DFT results

Co3Mn [Pm-3m], +1% biaxial strain in the (001) plane; PBEsol (remark: doubtful); average volume per atom 10.1 Å^3/atom
In2SbAs [P-4m2, No. 115], +3% uniaxial strain along [001], other dimensions held; PBE; min. optical phonon freq. at Γ (imag. as negative) 36.85 1/cm
MoCrO6 [P4/mmm, No. 123], on the lattice of WMoO6; PW91+U; net spin moment 0.00 μB per atom
SnWSe4 [P2/m]; SCAN; average DOS within approximately ±0.2 eV of the Fermi level 0.328 states/eV per atom
GaTe (gallium(II) telluride) [R3m, No. 160]; rev-vdW-DF2; ΔE_f -0.32 eV/atom [experimental value: GaTe (C2/m): formation enthalpy -78 kJ/mol (298 K, calorimetry)]
CuI2 (cupric iodide) [P4/mmm, No. 123]; PBE+D3(BJ); mean Fermi velocity ⟨v_F⟩ 5.764 10⁵ m/s; elastic tensor component C11 89.25 GPa; elastic tensor component C12 36.88 GPa; elastic tensor component C13 -0.61 GPa; elastic tensor component C33 16.45 GPa; elastic tensor component C44 -2.28 GPa
Sn3STe2 [P-3m1], -1% uniaxial strain along [0001]; SevenNet-0 (machine-learned potential) (remark: without LO-TO splitting); highest phonon wavenumber at q = 0 (without LO–TO splitting) 186 1/cm
GaBNAs [P-6m2, No. 187], +1% uniaxial strain along [11-20]; LDA; total energy per atom referenced to zero strain 1.666 meV/atom; stress along the uniaxial loading direction (positive for tension) 3.439 GPa
Hf3Si3N8 [R3]; PET-OMat-S+D3(BJ) (machine-learned potential); elastic tensor component C44 83.80 GPa
2H-silver aluminum oxide; PBEsol; low-frequency dielectric constant 10.6
GeSi2O6 [C222, No. 21], +3% uniaxial strain along [001]; rigid-ion Morse (force field); average volume per atom 15.0 Å^3/atom
hexagonal lanthanum oxysulphide; HSE06@PBE; calculated E_g 4.28 eV
ZrSnO3 [Pm-3m, No. 221], at 5 GPa; PBE (remark: without LO-TO splitting); highest phonon wavenumber at q = 0 (without LO–TO splitting) 578 1/cm
RuPd2PtSi4 [Pm, No. 6]; PBE; average of the 10 shortest interatomic distances from the Ru site 2.648 Å
NbTa5N3 [Cm, No. 8], +2% biaxial strain in the (001) plane, other dimensions held; PBE; average DOS within approximately ±0.2 eV of the Fermi level 0.383 states/eV per atom; total energy per atom referenced to zero strain 19.42 meV/atom; mean in-plane normal stress in the tension-positive convention 11.33 GPa
Sn3Sb4 [P63/m, No. 176], at 1.5 GPa; MACE-MPA-0 (machine-learned potential) (remark: doubtful: the cell's symmetry or starting geometry may have kept it from a lower structure); average volume per atom 28.3 Å^3/atom
SnMn2CdO6 [P-3m1, No. 164]; PET-OMat-S (machine-learned potential); bulk modulus 139 GPa
chalcopyrite copper indium selenide, +2.25% shear strain between [100] and [001]; HSE06; calculated E_g (direct) 0.726 eV [experimental value: unstrained CuInSe2 (I-42d): band gap 1.0 eV]
Sn2SSe3 [P3m1, No. 156]; PBE+D3(BJ); calculated E_g 0.53 eV
AlB2-type zirconium boride [P6/mmm, No. 191]; PET-OMat-S (machine-learned potential); average volume per atom 10.3 Å^3/atom [experimental value: volume 10.18 Å³/atom (diffraction)]
AlGaBP3 [C2221, No. 20]; revTPSS; hole effective mass (harmonic mean over directions) 0.317 m0
VInSr2O6 [P4/mmm, No. 123]; PET-OMAD-S (machine-learned potential); min. optical phonon freq. at Γ (imag. as negative) -392.9 1/cm
Ge2Sc2Te5 [Cm, No. 8]; optB88-vdW; calculated E_g (direct) 1.182 eV
Pb2SeTe [R-3m, No. 166]; r²SCAN; ΔE_f -0.59 eV/atom
LaY3O6 [P3m1]; r²SCAN; average electron effective mass 0.97 m0
InB2P3 [R3, No. 146], +1% biaxial strain in the (11-20) plane; PBE+D3; average electron effective mass 0.38 m0
Zn3GeO4 [Cm, No. 8]; LDA (remark: doubtful: the gap is so narrow that the bands may be inverted); average electron effective mass 0.16 m0
Al2BiLaO6 [R32, No. 155]; r²SCAN+D3(BJ)-ATM; calculated E_g 3.24 eV
β-nickel monoaluminide, at 8 GPa; LDA; calculated E_g 0.00 eV [experimental value: NiAl (CsCl structure, Pm-3m) at ambient pressure: band gap 0 eV (metallic, no gap)]
MoP (molybdenum monophosphide) [P-6m2, No. 187]; PBE; average DOS within approximately ±0.2 eV of the Fermi level 0.383 states/eV per atom; mean Fermi velocity ⟨v_F⟩ 6.297 10⁵ m/s
FeI2 (ferrous iodide) [P-3m1, No. 164], -4.5% biaxial strain in the (0001) plane; r²SCAN; average DOS within approximately ±0.4 eV of the Fermi level 0.676 states/eV per atom; highest spin magnetic moment among all atomic sites 3.381 Bohr magnetons [experimental value: unstrained FeI2 (P-3m1): ordered moment 3.7 μB (for Fe)]
Ga4SbAs3 [P-43m, No. 215]; PBEsol+D3(BJ); average volume per atom 23.4 Å^3/atom